wurtzite CdTe by PBE0 -> calculated band gap 2.15 eV; vs experimental value: CdTe (wurtzite, P63mc): band gap = 1.53 eV (nanostructure, micro-photoluminescence)
TiO2 in P6_222 by DFT-PBE -> total energy with respect to the P3121 structure 1.21 meV per atom
La2YLuO6 in P3m1 by WC -> calculated band gap 3.32 eV
W3MoO12 in Amm2, +2.4% uniaxial strain along [010] by DFT (r2SCAN) -> a 5.249 Å, cell length b 10.88 Å, length of lattice vector c 7.916 Å, density ρ 6.170 g/cm3, average nearest-neighbor distance 1.826 Å, shortest O nearest-neighbour distance 1.724 Å
LiAuCuAl in F-43m, with the lattice vectors of LiAuAgAl by DFT-PBEsol -> density of electronic states g(E) within roughly 0.2 eV on either side of the Fermi level 0.286 states/eV per atom, average v_F 11.24 10⁵ m/s
V2CN in P4/mmm, at a pressure of 8 GPa by DFT-PBEsol -> cell volume per atom 8.4 A^3/atom
nevskite (BiSe), (0001)-plane biaxial strain: -2.4%, cell clamped out of plane by PBE+D3(BJ) -> energy relative to the unstrained structure 12.95 meV per atom, ⟨σ_∥⟩ (tension positive) -3.003 GPa
Co5Ni3Ge4 in Pmm2 by DFT-PBEsol -> a 3.955 Å, cell length b 4.960 Å, length of lattice vector c 6.861 Å, density ρ 9.392 g/cm3, average nearest-neighbor distance 2.341 Å
Ba3HfSn2O9 in P4/mmm by PW91 -> average electron effective mass 0.24 m₀
In3Sn2 in Fmmm by DFT (LDA) -> density of electronic states g(E) within roughly 0.2 eV on either side of the Fermi level 0.493 states/eV per atom
Ni4CuIn5 in P4/m by TPSS -> cell volume per atom 15.4 A^3/atom
CuZrWO6 in P4_2nm, (110) biaxial strain, ε = -1% by PET-OMat-S (machine-learned potential) -> energy relative to the unstrained structure 2.388 meV per atom, ⟨σ_∥⟩ (tension positive) -3.325 GPa
TlKPb2I6 in P4/mmm by DFT (r2SCAN) -> calculated band gap 1.68 eV
Mg2ZnO3 in C2/m by PBE+D3 (remark: doubtful: it includes the strain energy of another functional's geometry) -> E − E(Immm ordering) 1.081 meV per atom
AgAu2 in Cmcm, -0.5% biaxial strain in the (001) plane by DFT-PBE -> largest Ag–ligand distance in the first coordination shell 2.948 Å, lattice strain perpendicular to the (001) planes 0.721 %
Ga5AlP6 in P3m1, uniaxial strain ∥ [1-100]: -1% by DFT-PBEsol -> hole effective mass (harmonic mean over directions) 0.264 m₀
Ba2Ti2Fe2As4O in I4/mmm, (001) biaxial strain, ε = +3.6% by rSCAN (remark: doubtful) -> density of electronic states g(E) within roughly 0.4 eV on either side of the Fermi level 0.664 states/eV per atom
B2 RhAl in Pm-3m by SCAN -> density of electronic states g(E) within roughly 0.2 eV on either side of the Fermi level 0.227 states/eV per atom
CdCl2 in R-3m by MACE-MPA-0+D3(BJ) (machine-learned potential) (remark: without LO-TO splitting) -> maximum zone-center phonon frequency (no LO-TO splitting) 229 cm⁻¹
Ta in Im-3m by DFT (LDA) -> density of electronic states g(E) within roughly 0.2 eV on either side of the Fermi level 1.319 states/eV per atom, average v_F 6.131 10⁵ m/s
CoCu2 in Fm-3m by optB88-vdW -> average v_F 1.486 10⁵ m/s, degree of spin polarisation around E_F -79.31 %, maximum local spin moment 1.414 μ_B
LaRhGe3 in I4mm, -3% biaxial strain in the (110) plane by MACE-MPA-0 (machine-learned potential) -> cell volume per atom 19.7 A^3/atom
ZnGeSi2O7 in C2, on the lattice of ZnSnSi2O7 by DFT-PBEsol -> average nearest-neighbor distance 1.720 Å, mean bond length between the Ge site and its 6 nearest neighbours 1.964 Å
NaFeAs in P4/nmm, uniaxial strain ∥ [001]: -1% by DFT-PBE (remark: doubtful) -> calculated band gap 0.00 eV